Calculated properties

GGA-PBEsol gives RuAgPt2 (P3m1) (remark: without LO-TO splitting) a highest zone-center phonon frequency of 221 cm⁻¹.
r²SCAN predicts that cubic gallium antimonide (+0.75% [111] uniaxial strain) has a calculated band gap of 0.3 eV. In experiments on unstrained GaSb (F-43m), the band gap is 0.67 eV (direct).
r²SCAN gives CaPd2As2 (I4/mmm) a density of states within about 0.2 eV of the Fermi level of 0.363 states/eV per atom.
PET-MAD-S 1.6 (machine-learned potential) predicts that MgCdSe2 (P-4m2) has a mean lattice thermal conductivity at 300 K of 8.652 W/(m K), a lattice thermal conductivity across the c axis at 300 K of 9.327 W/(m K), a lattice thermal conductivity along the c axis at 300 K of 7.300 W/(m K) and a mean lattice thermal conductivity at 300 K with a single isotope of each element of 9.044 W/(m K).
PW91 predicts that ZrTi3N4 (Pm-3m) has a density of states within about 0.2 eV of the Fermi level of 0.442 states/eV per atom.
PET-OMAD-S (machine-learned potential) predicts that lithium oxide (Fm-3m) (-1% isotropic strain within the (001) plane) has an energy relative to the unstrained cell of 1.094 meV/atom and a mean in-plane stress, positive in tension of -2.255 GPa.
GGA-PBE predicts that KSe3Br (R3m) has a formation energy of -0.4 eV per atom.
r²SCAN gives MgCu2 (P6/mmm) a bulk modulus of 93 GPa. In experiments on MgCu2 (Fd-3m), the bulk modulus is 88 GPa (single crystal, 300 K, adiabatic, from single-crystal elastic constants).
GGA-PBEsol gives CaF2-type platinum dialuminide a density of states within about 0.2 eV of the Fermi level of 0.392 states/eV per atom, a mean Fermi velocity of 9.924 10⁵ m/s, a shear modulus (Hill average) of 41.78 GPa, a Young's modulus (Hill average) of 114.0 GPa, an elastic constant C11 of 186.8 GPa and an elastic constant C12 of 116.0 GPa.
r²SCAN predicts that Sr5Pb3 (I4/mmm) has a density of 6.013 g/cm³, a mean distance to the nearest neighbour of 3.707 Å, a lattice constant a of 7.533 Å, a lattice constant c of 10.31 Å, a mean distance from Sr to its 12 nearest neighbours of 3.727 Å and a mean distance from Pb to its 12 nearest neighbours of 3.727 Å.
GGA-PBEsol gives ZrSiC2 (P3m1) (-3% isotropic strain within the (0001) plane) an elastic constant C33 of 299.5 GPa, an elastic constant C44 of 4.01 GPa, an energy relative to the unstrained cell of 17.58 meV/atom, a mean in-plane stress, positive in tension of -7.467 GPa and a Poisson's ratio (Hill average) of 0.415.
optB86b-vdW predicts that CuIr (P4/mmm) (remark: doubtful) has an elastic constant C11 of 374.4 GPa.
LDA gives Sc2AlN3 (I4/mmm) (ε = +4.5% along [001], all other strain components zero) (remark: doubtful: the gap is so narrow that the bands may be inverted) a mean electron effective mass of 0.18 electron masses.
PET-MAD-S 1.6 (machine-learned potential) gives YGaN2 (P-4m2) a shear modulus (Hill average) of 43.01 GPa, a Young's modulus (Hill average) of 117.0 GPa, an elastic constant C11 of 237.0 GPa, an elastic constant C12 of 69.41 GPa, an elastic constant C13 of 123.2 GPa and an elastic constant C33 of 158.2 GPa.
GGA-PBEsol predicts that In2GaN3 (P-3m1) has a volume of 12 Å³ per atom.
GGA-PBEsol predicts that 3C-silicon carbide (F-43m) (+2% [001] uniaxial strain) has a density of 3.190 g/cm³, a mean distance to the nearest neighbour of 1.893 Å, a shortest distance from Si to its first shell of neighbours of 1.893 Å, a longest distance from Si to its first shell of neighbours of 1.893 Å and a mean transverse strain of -0.495 %. Experimentally, unstrained SiC (β, F-43m) has a density of 3.2 g/cm³ (powder).
GGA-PBEsol gives c-boron arsenide a mean lattice thermal conductivity at 300 K of 1249 W/(m K) and a mean lattice thermal conductivity at 300 K with a single isotope of each element of 1440 W/(m K). Experimentally, it has a thermal conductivity of 1300 W/(m K) (cubic).
GGA-PBE predicts that rock-salt barium sulfide has a longitudinal speed of sound in a polycrystal of 4.195 km/s, a transverse speed of sound in a polycrystal of 2.403 km/s and an elastic Debye temperature of 247.3 K.
HSE06@PBE predicts that CaMg2Sb2 (P-3m1) (under 1 GPa pressure) has a calculated smallest direct gap of 2.005 eV.
GGA-PBEsol predicts that MgHgSe2 (P3m1) has a formation energy of -0.7 eV per atom.
GGA-PBE predicts that Pd3Ti (Pm-3m) (keeping the Pd3Sn lattice) (remark: doubtful) has a density of states within about 0.2 eV of the Fermi level of 0.436 states/eV per atom.
GGA-PBEsol gives B2 AuZn (Pm-3m) (+0.8% biaxial strain in the (001) plane) a resistivity times mean free path, ρλ (in the basal plane) of 8.163 10⁻¹⁶ Ω m², a resistivity times mean free path, ρλ (along c) of 8.122 10⁻¹⁶ Ω m² and a mean in-plane stress, positive in tension of -0.139 GPa.
GGA-PBE predicts that stishovite (SiO2) (P42/mnm) has a volume of 8 Å³ per atom. As measured, it has a volume of 7.75 Å³/atom (diffraction).
GGA-PBEsol predicts that Ca2ZnN2 (I4/mmm) (under 16 GPa pressure) (remark: without LO-TO splitting) has a highest zone-center phonon frequency of 751 cm⁻¹.